Simulation summary

- La-Ni-Cu compound LaNi2Cu3 (P6/mmm): r2SCAN V/N 14.7 A^3/atom
- Ba4O3 (R-3m): rev-vdW-DF2 V/N 25.7 A^3/atom
- K2NiF4-type La2NiO4, no spin: r2SCAN V/N 14.1 A^3/atom; vs observed: La2NiO4 (I4/mmm): volume = 13.52 Å³/atom (diffraction)
- iron cobalt silicide Fe6CoSi (R-3m): r2SCAN V/N 11.5 A^3/atom
- Fe-Rh-Al compound Fe2Rh2Al (R-3m): r2SCAN V/N 13.2 A^3/atom
- cubic Mg2Ge: B3LYP V/N 21.9 A^3/atom
- sodium palladium oxide Na2Pd3O4 (Immm): r2SCAN V/N 12.2 A^3/atom
- Sr-Pt-In compound SrPtIn4 (Cmcm): r²SCAN+rVV10 V/N 24.2 A^3/atom
- BaCa7Ta12O38 (R3): r2SCAN V/N 14.0 A^3/atom
- chalcopyrite TlCuS2 (I-42d): r2SCAN V/N 22.3 A^3/atom; vs observed: volume = 21.87 Å³/atom (diffraction)
- mercury beryllium telluride Hg3BeTe4 (I-42m): r2SCAN V/N 31.6 A^3/atom
- zirconium vanadium silicide ZrVSi (P4/nmm): PBEsol V/N 15.9 A^3/atom; vs observed: volume = 16.41 Å³/atom (diffraction)